Ti2CuNiAl10 (Pm) was studied in SevenNet-0 (machine-learned potential), where its ΔH_f equals -0.11 eV/atom.
Within HSE06 hybrid DFT, Pb substituting for Ga in Ba3Ga2Ge2 (Immm) (1 in 10) (remark: doubtful: it includes the strain energy of another functional's geometry) is found to have an energy of substitution of 0.33 eV.
A S-on-N substitution (S(N)) in barium nitride hydride (Ba2NH) (P-3m1) (1 in every 9 substituted) was studied in HSE06 hybrid DFT (remark: doubtful), where its total spin moment m_s of the cell equals 0.256 μB and its maximum local spin moment equals 0.006 μB.
Within r2SCAN meta-GGA, N substituting for C (site 4 of 4) in Ta7VC8 (P-1) (1 in 16) is found to have an energy of substitution of -1.10 eV.
The (110) surface of Mg3Zn2In (P4/mmm) (9.2 Å film) was studied in MS-B86bl (remark: doubtful), where its density of states within about 0.2 eV of the Fermi energy equals 0.472 states/eV per atom.
Within DD-PBE0, MgZn4Se5 (I-4) is found to have a calculated largest E_g near the Fermi energy of 2.650 eV and a calculated occupied-unoccupied gap of 2.650 eV.
Experiment gives CdBiS2Cl (Pnma) a volume of 23.76 Å³/atom (293 K, diffraction). Within PET-OMAD-S (machine-learned potential), CdBiS2Cl (C2/m) is found to have an atomic volume of 23.3 Å³ per atom.
A (10-11) slab of FePt4 (R-3m) (7.1 Å thick film) was studied in MEAM (force field), where its surface energy equals 2.26 J m⁻².